Calculated properties

ordered Hf0.5Zr0.5SiO4 [P-4m2] / PBEsol / total (electronic + ionic) dielectric constant: 16.6
TaNbO5 (tantalum niobium oxide) [P2/m], sheared by +2.25% between the [001] and [010] axes / HSE06@PBE (remark: doubtful: the cells may differ in a second way, such as a distortion that only some of them made, so their differences needn't come from the stated change) / calculated band gap: 3.84 eV
HgGa5 intermetallic [P-6m2] / revTPSS / average DOS within approximately ±0.2 eV of the Fermi level: 0.345 states/eV per atom
Y2Zn17 [R-3m], -1.2% uniaxial strain along [0001] / PET-OMat-S (machine-learned potential) / E_strain: 0.952 meV/atom / longitudinal stress in uniaxial tension (+) or compression (−): -1.595 GPa
zirconium disilicide [Cmcm], under biaxial strain of -0.5% in the (001) plane / SevenNet-l3i5 (machine-learned potential) / E_strain: 0.546 meV/atom / average in-plane stress (σ_xx + σ_yy)/2 (tensile > 0): -1.033 GPa
MoVN2 (molybdenum vanadium nitride) [Pmm2] / PBE / formation energy per atom: -0.75 eV atom⁻¹
zincblende zinc oxide / PBE / calculated minimum direct band gap: 0.711 eV; vs observed: band gap = 3.27 eV (zinc blende)
Ge3Si2C [Cm] / PET-OMAD-S (machine-learned potential) / isotropic shear modulus μ (Hill approximation): 44.55 GPa / polycrystalline Young's modulus (Hill): 112.4 GPa / ν_VRH: 0.261 / Vickers hardness (empirical model): 6.727 GPa / longitudinal wave speed c_L in a polycrystal: 5.730 km/s / polycrystalline transverse sound velocity: 3.257 km/s
WRh3 intermetallic [P6_3/mmc], under biaxial strain of +1% in the (0001) plane / SevenNet-l3i5 (machine-learned potential) / volume per atom: 14.7 Å3/atom; vs observed: unstrained WRh3 (P63/mmc): volume = 14.00 Å³/atom (diffraction)
BiRuO3 (bismuth ruthenium oxide) [R3m] / PBE / formation energy per atom: -0.84 eV atom⁻¹
cubic perovskite RbZnF3 [Pm-3m] / GW (G0W0 from PBE) / calculated band gap: 6.82 eV
HfNbN2 (hafnium niobium nitride) [Imma] / PET-OMat-S (machine-learned potential) / volume per atom: 11.4 Å3/atom
Mo3Sb7 [Im-3m], +0.5% uniaxial strain along [111] / PET-OMAD-S (machine-learned potential) / volume per atom: 21.5 Å3/atom
SrPbPBr [Pmm2] / r2SCAN / frequency of the lowest Γ-point optical mode (negative values denote imaginary frequencies): -26.53 cm-1
PtSn4 intermetallic [Ccce], under uniaxial strain of -1.5% in the [001] direction / PET-MAD-S 1.6 (machine-learned potential) / volume per atom: 23.9 Å3/atom; vs observed: unstrained PtSn4 (Ccce): volume = 23.39 Å³/atom (diffraction)
Mo3Fe3Al2C2 (molybdenum iron aluminum carbide) [P-4m2], at a pressure of 8 GPa / LAK / net spin moment: 0.76 Bohr magnetons per atom
GeHfO4 [Cmmm] / revPBE / volume per atom: 11.5 Å3/atom; vs observed: GeHfO4 (I41/a): volume = 10.34 Å³/atom (diffraction)
HfZr5N6 (hafnium zirconium nitride) [P2/m], under biaxial strain of +1.2% in the (001) plane / PBEsol / average DOS within approximately ±0.4 eV of the Fermi level: 0.321 states/eV per atom / E_strain: 5.156 meV/atom / average in-plane stress (σ_xx + σ_yy)/2 (tensile > 0): 5.546 GPa
ordered Al0.5Ga0.5P [P3m1] / PBEsol (remark: without LO-TO splitting) / highest phonon wavenumber at q = 0 (without LO–TO splitting): 436 cm-1
In4PN3 [P-43m] / PBEsol / formation energy per atom: 0.07 eV atom⁻¹
ordered SnSe0.5Te0.5, 2D slab, keeping the Ge2SeTe lattice / rev-vdW-DF2 / electron work function: 3.68 eV
Ni2InSb [Immm] / SCAN / calculated band gap: 0.00 eV
bismuth nickelate [R3c], under biaxial strain of +1.5% in the (11-20) plane / SevenNet-l3i5 (machine-learned potential) / volume per atom: 13.0 Å3/atom
LuNbP2I2 [Pm], under biaxial strain of +3% in the (100) plane / TASK / calculated minimum direct band gap: 1.562 eV
sodium lanthanum titanate [Fm-3m], at a pressure of 12 GPa / PBE / calculated minimum direct band gap: 1.913 eV
Mg2Zn2Si4P3N5 [P1], under uniaxial strain of -2% in the [100] direction / PBE / a: 5.252 Å / unit cell dimension b: 6.029 Å / lattice parameter c: 6.947 Å / density: 3.434 g/cc / mean distance to the closest neighbouring atom: 1.940 Å / shortest P–neighbor distance in the first coordination shell: 2.218 Å
NbWSe2Te2 [P3m1], under biaxial strain of +1.5% in the (0001) plane / optB88-vdW / average DOS within approximately ±0.2 eV of the Fermi level: 0.579 states/eV per atom / E_strain: 5.453 meV/atom / average in-plane stress (σ_xx + σ_yy)/2 (tensile > 0): 2.260 GPa
ordered W0.5Mo0.5N [Pmm2], sheared by +6.75% between the [010] and [100] axes / PBEsol / mean distance to the closest neighbouring atom: 2.115 Å / shortest W–neighbor distance in the first coordination shell: 2.114 Å / longest W–neighbour distance in the first coordination sphere: 2.240 Å
wurtzite mercury telluride, +2.4% equibiaxial strain in (11-20), other strain components zero / PBE / E_strain: 9.525 meV/atom / average in-plane stress (σ_xx + σ_yy)/2 (tensile > 0): 1.642 GPa
Ge2C3 [R3m], under biaxial strain of -1% in the (0001) plane / GFN1-xTB (tight binding) / calculated band gap: 0.00 eV
LaZn2 intermetallic [P6/mmm], at a pressure of 1 GPa / PW91 / average DOS within approximately ±0.2 eV of the Fermi level: 0.788 states/eV per atom / average v_F: 4.183 10⁵ m/s
LaLuO3 [P3m1], +1.6% biaxial strain in the (0001) plane, other dimensions held / PBEsol / average in-plane stress (σ_xx + σ_yy)/2 (tensile > 0): 5.654 GPa